Simulation summary

crystal; space group; system; theory; remark; result; lab value
Y6PdBi2; P-62m; (10-10) surface, 21.7 Å film; SOGGA; doubtful: it includes the strain energy of another functional's geometry; surface energy 0.99 J/m²; -
In₃Ga₃SSe₅; Cm, #8; sheet, 1L; HISS; doubtful; electron affinity 3.86 eV; -
BaSr₂Ca₃; P4/mmm, #123; Y replacing Sr, 1 in every 8 substituted; PBEsol; -; substitution energy 0.45 eV; -
NaYTl₂Cl₆; R3̄, #148; neutral Y monovacancy, 40-site supercell; HISS; -; "calculated widest gap near the Fermi level 2.576 eV; calculated gap between filled and empty levels 1.638 eV; net spin moment of the cell 1 μB; largest spin moment on one atom 0.301 μB"; -
Cu₄CoSi₂S₇; C2, #5; -; HSE06; not the ground state; largest spin moment on one atom 2.560 μB; -
HfTi2NbN4; P4mm; Sn substituting for Ti (site 1 of 2), 1 in 8; PBEsol+DMFT; -; "largest lasting moment of a d shell in the paramagnet 0.143 μB; largest instantaneous moment of a d shell 1.606 μB"; -
UNI; P4/nmm, #129; -; PBEsol; -; "density 9.097 g/cm³; mean distance to the nearest neighbour 2.595 Å; mean distance from I to its 13 nearest neighbours 3.635 Å"; -
MgGa₂Te₄; R3̄m, #166; sheet, 1L; HSE06+D3; -; calculated smallest direct gap 0.917 eV; -
TiSn2S2Se4; Cm; I substituting for Se (site 1 of 4), 1 in 12; HSE06+D3(BJ); -; "calculated widest gap near the Fermi level 0.493 eV; calculated gap between filled and empty levels 0.000 eV"; -
La₄InTe₃; I4/mmm, #139; Zn replacing In, 1 in every 4 substituted; HISS; -; density of states within about 0.4 eV of the Fermi level 0.356 states/eV per atom; -
YSc4AlN6; Pmmm; Pb substituting for Sc (site 1 of 2), 1 in 8; r2SCAN; -; substitution energy 6.91 eV; -
TiNbF₆; Fm3̄m, #225; -; r2SCAN; -; lattice constant a 8.047 Å; -
Sr2Pd; -; (001) film, about 10 Å thick, with La for the outermost Sr; SOGGA; -; density of states within about 0.2 eV of the Fermi level 0.923 states/eV per atom; -
Sr₂NiAuAl₄; Pm, #6; -; MACE-MPA-0 (machine-learned potential); -; volume 22.0 Å³ per atom; -
InGa2Al5N8; Pmm2; neutral N vacancy (site 2 of 6), 32-atom cell, from the pure elements; TM; doubtful: it includes the strain energy of another functional's geometry; formation energy 4.31 eV; -
Ti3Ni4; R-3; La substituting for Ti, 1 in 12; SOGGA; -; density of states within about 0.4 eV of the Fermi level 0.815 states/eV per atom; -
Li₃TaO₄ (lithium orthotantalate); P2/c, #13; -; HSE06; -; "calculated widest gap near the Fermi level 6.047 eV; calculated gap between filled and empty levels 6.047 eV"; Li3TaO4 (alloy, Fm-3m): band gap 4.65 eV
Ni₅Cu₄; I4/mmm, #139; -; EAM (force field); -; volume 11.3 Å³ per atom; -
PtTa₂Se₆; C2/m, #12; sheet, thickness of 2 layers; r2SCAN+rVV10; -; density of states within about 0.2 eV of the Fermi level 0.153 states/eV per atom; -
Y₄MnRe₅Ni₂Si₈; I4̄2m, #121; -; r2SCAN; -; "density of states within about 0.4 eV of the Fermi level 0.562 states/eV per atom; spin polarisation near the Fermi level -4.29 %; largest spin moment on one atom 3.172 μB; energy of mixing from Y2Mn3NiSi4 and Y2Re3NiSi4 in the P-4m2 structure -11.22 meV/atom"; -
Hf₆TiC₇; R3̄m, #166; neutral H at an interstitial site, 42-atom simulation cell, with respect to the elemental phases; PBEsol; doubtful: it relaxed to a cell whose proportions differ from the given one's by over 8%; formation energy 0.38 eV; -
FeIr₂Ni (1 0 0) surface; I4̄m2, #119; 3.6 Å thick film; r2SCAN; -; "density of states within about 0.2 eV of the Fermi level 0.947 states/eV per atom; spin polarisation near the Fermi level -30.50 %; largest spin moment on one atom 3.258 μB"; -
CrRh2; I4/mmm; (110) surface, 9.4 Å film; PET-OMat-S (machine-learned potential); -; surface energy 2.59 J/m²; -
RuRh₂Pt; I4/mmm, #139; -; HSE06; -; calculated band gap 0.00 eV; -